Simulation summary

Nb4Cu3Rh (space group Pmmm) was studied in LDA, where its density of states within about 0.2 eV of the Fermi level equals 0.779 states/eV per atom.
Cs2MnI6 (space group Fm-3m) was studied in SevenNet-l3i5 (machine-learned potential), where its volume equals 44.8 Å³ per atom.
Within LDA, BaZn2As2 (space group P-3m1) (under biaxial strain of -1% in the (0001) plane) is found to have a volume of 22.6 Å³ per atom. Measurements on unstrained BaZn2As2 (Pnma) find a volume of 23.19 Å³/atom (diffraction).
Within HSE06, La2Pd4Al3Si (space group P-4m2) (under biaxial strain of +2.4% in the (100) plane, other dimensions fixed) is found to have an energy relative to the unstrained cell of 14.79 meV/atom and a mean in-plane stress, positive in tension of 5.038 GPa.
ScInAlN3 (space group P3m1) was studied in SevenNet-l3i5 (machine-learned potential), where its volume equals 13.7 Å³ per atom.
Sc2MoS (space group R-3m) was studied in LDA, where its density of states within about 0.2 eV of the Fermi level equals 1.201 states/eV per atom, its mean Fermi velocity equals 2.231 10⁵ m/s and its largest spin moment on one atom equals 0.000 μB.
RuAl2 (space group I4/mmm) (-1% axial strain in the [110] direction) was studied in TASK, where its reflectance at 589 nm equals 40.17 %, its refractive index at 589 nm equals 4.346, its extinction coefficient at 589 nm equals 0.689, its refractive index at 193 nm equals 2.173 and its extinction coefficient at 193 nm equals 2.442.
C2N2Te3 (space group Pnma) (at 1 GPa) was studied in rVV10, where its mean electron effective mass equals 0.60 electron masses.
In2Al3PAs4 (space group Imm2) (under biaxial strain of +2% in the (001) plane) was studied in WC, where its calculated smallest direct gap equals 0.950 eV.
TiTe2 (space group P63/mmc) was studied in rev-vdW-DF2, where its density of states within about 0.2 eV of the Fermi level equals 0.509 states/eV per atom.
Within HSE06, ZnAl2O4 spinel (space group Fd-3m) (+0.5% uniaxial strain along [110]) is found to have a mean electron effective mass of 0.36 electron masses.
MgTaRh2 (space group Fm-3m) was studied in PET-OMat-S (machine-learned potential), where its formation energy equals -0.57 eV per atom.